| compound | symmetry | system | observed | functional | remark | result |
|---|---|---|---|---|---|---|
| Pt4S3Se5 | - | Bi substituting for Pt (site 4 of 4) in a sheet, 12.5% Bi | - | PBEsol | doubtful | total spin magnetic moment of the cell 0.333 μB; maximum site-projected spin moment 0.038 μB |
| tetragonal As4 Be1 Cd1 Ge2 | I-4 | - | - | r2SCAN | - | formation energy from the elements -0.16 eV per atom |
| Fe3Co4Pt3Ni2 | Pm | Al substituting for Ni (13-fold site), 1 in 6 | - | r2SCAN | - | lattice parameter along the a axis 6.461 Å; cell length b 2.801 Å; cell length c 8.418 Å; average nearest-neighbor distance at the 13-coordinate dopant site 2.671 Å; per-atom volume change ΔV/V0 0.589 % |
| tetragonal Cr1 Nb1 Ni14 | P4/mmm | zinc atom occupying a nickel lattice site (site 1 of 5), 1/28 substitution | - | r2SCAN | doubtful | total spin magnetic moment of the cell 13.47 μB |
| trigonal F6 Sn1 Sr1 | P312 | - | - | GAM | - | mean atomic volume 17.9 Å^3/atom |
| triclinic F2 H4 K3 Sc1 | P-1 | - | - | PBEsol | doubtful | orientationally averaged effective hole mass (harmonic average) 1.810 m_e |
| LaPdGa | P31m | Zn substituting for Ga, 1 in 9 | - | HSE06 | - | density of states N(E) averaged over approximately EF ± 0.4 eV 0.518 states/eV per atom |
| rhombohedral Al6 As7 B1 | R3m | - | - | HSE06 | - | theoretical maximum bandgap in the neighbourhood of the Fermi energy 1.073 eV; theoretical HOMO-LUMO gap 1.073 eV |
| beta-tridymite SiO2 | - | - | volume 15.23 Å³/atom (diffraction) | MACE-MPA-0 (machine-learned potential) | - | mean atomic volume 17.3 Å^3/atom |
| ordered Zr0.5Ti0.5SeTe | - | phosphorus atom occupying a tellurium lattice site (site 4 of 4) in a sheet, 1/12 substitution | - | r2SCAN | - | work function Φ 5.38 eV |
| orthorhombic Fe1 Nb2 Pt1 Sn2 | Fdd2 | thallium atom occupying a tin lattice site, 1/8 substitution | - | r2SCAN | doubtful | total spin magnetic moment of the cell 1 μB |
| C2 Ce1 | - | (110) film, ≈10 Å thick, Ce → Ca substitution at the outermost Ce sites | - | PBEsol | - | work function Φ 3.19 eV |